Calculated properties

CsMnBr3 [P63/mmc] by MS1 (remark: not the ground state) → max. atomic spin moment ms 4.496 μ_B; vs experimental value: ordered moment 3.3 μB (for Mn, neutron diffraction)
WNi2 [Immm, #71], (110) surface, 10.6 Å film by WC → density of electronic states g(E) within roughly 0.2 eV on either side of the Fermi level 0.729 states/eV per atom